LDA predicts that YGaO3 [R3c] has an electron effective mass m* of 0.46 m_e. LDA gives a neutral Si vacancy in SnSiO4 [Cmmm] (under +2% of biaxial strain in the (001) plane ({001} on the underlying tetragonal axes), 24-atom cell, from the pure elements) (remark: doubtful: it includes the strain energy of another functional's geometry) a defect formation energy of 13.82 eV. GGA-PBE predicts that the (010) surface of HfSnO4 [No. 65] (3.4 Å film) has a surface energy per unit area of 1.92 J m⁻². GGA-PBEsol predicts that Cu2NiO4 [No. 74] (remark: doubtful: the cell and its end members may not have kept one structure) has a mixing energy relative to Ni3O4 and Cu3O4 in the Fd-3m structure of -72.89 meV per atom. GGA-PBEsol gives Mg6SiSnGe [No. 44] (remark: doubtful: it includes the strain energy of another functional's geometry) a mixing energy relative to Mg6SiGe2 and Mg6SiSn2 in the Immm structure of 6.349 meV per atom. LDA gives In5As4Sb [I-4m2] (remark: doubtful: it includes the strain energy of another functional's geometry) a ΔHf of -0.19 eV/atom. GGA-PBEsol gives the (001) surface of In [Im-3m] (9.5 Å film) (remark: doubtful: it includes the strain energy of another functional's geometry) a surface energy per unit area of 0.51 J m⁻². Experiment gives In (I4/mmm) a mean surface energy of 0.63 J/m² (generally measured just below melting point). HSE gives a neutral Hf vacancy in ordered Hf0.5Ti0.5O2 [No. 31] (24-atom cell) a calculated electronic gap between occupied and empty levels of 2.399 eV, a net spin magnetic moment per cell of 4 μB and a largest local magnetic moment (spin contribution) of 0.917 μB. LDA gives the (10-10) surface of IrPd3 [No. 164] (7.0 Å film) a surface energy per unit area of 2.12 J m⁻². rev-vdW-DF2 predicts that the (11-20) surface of Sn2SiGe3 [P3m1] (4.2 Å film, hydrogen-capped) (remark: doubtful: it includes the strain energy of another functional's geometry) has a surface energy γ relative to the bulk crystal and gas-phase H2 of 0.411 J m⁻². GGA-PBEsol gives the (0001) surface of hcp ruthenium [No. 194] (8.5 Å film) a work function φ of 5.13 eV. Measurements on it find a work function of 5.4 eV ((0001) face). r²SCAN predicts that the (0001) surface of corundum-type gallium oxide (6.7 Å film) has a conduction band minimum below the vacuum level of 3.58 eV. When Ga2O3 (C2/m) is measured, the electron affinity is 4 eV (approximate).